Computed values

Al8N4AsP3 [Cm, No. 8] by HSE03 => theoretical VBM–CBM gap 0.57 eV
CaY2Pd [P4/mmm, No. 123] by LDA => theoretical VBM–CBM gap 0.00 eV
InBiO4 [Cmmm, No. 65] by HISS => theoretical VBM–CBM gap 1.65 eV
Li14Cu2O9 [P-3] by HSE (remark: doubtful) => theoretical VBM–CBM gap 2.47 eV
AuAlS2 (110) [P2/c, No. 13], 9.4 Å film by HISS => theoretical VBM–CBM gap 2.02 eV
CsRbPtC2 [P3m1], (11-20) surface, 5.5 Å film by HLE17 => theoretical VBM–CBM gap 1.06 eV
ZrSn2Se6 [P-31m], sheet, 2 layers by rVV10 (remark: doubtful: the cells may differ in a second way, such as a distortion that only some of them made, so their differences needn't come from the stated change) => theoretical VBM–CBM gap 0.23 eV
delafossite ScAgO2 [R-3m] by WC => theoretical VBM–CBM gap 2.11 eV [measured: optical gap = 3.8 eV (powder, diffuse reflectance)]
CaTlBr3 [P21/m, No. 11], 2D sheet, 2 layers by HISS+SOC => theoretical VBM–CBM gap 4.74 eV
Nb2Te3 [C2/m, No. 12] by LDA => theoretical VBM–CBM gap 0.00 eV
TaVB4 (11-20) [P6/mmm, No. 191], 6.1 Å film by HSE12s => theoretical VBM–CBM gap 0.00 eV
MgLa3Al2 [P-3m1], (10-10) surface, 9.3 Å film by r²SCAN => theoretical VBM–CBM gap 0.00 eV
SrSnTeO6 (11-20) [P312, No. 149], 10.7 Å film by SCAN+rVV10 => theoretical VBM–CBM gap 2.25 eV
PtPdS4 [C2/m, No. 12] by r²SCAN+D3(BJ) => theoretical VBM–CBM gap 0.66 eV
BeCdSSe (11-20) [P3m1, No. 156], 5.7 Å film by PBEsol+D3(BJ) => theoretical VBM–CBM gap 2.18 eV
Sr2NiH4 [I4/mmm, No. 139] by rSCAN => theoretical VBM–CBM gap 0.48 eV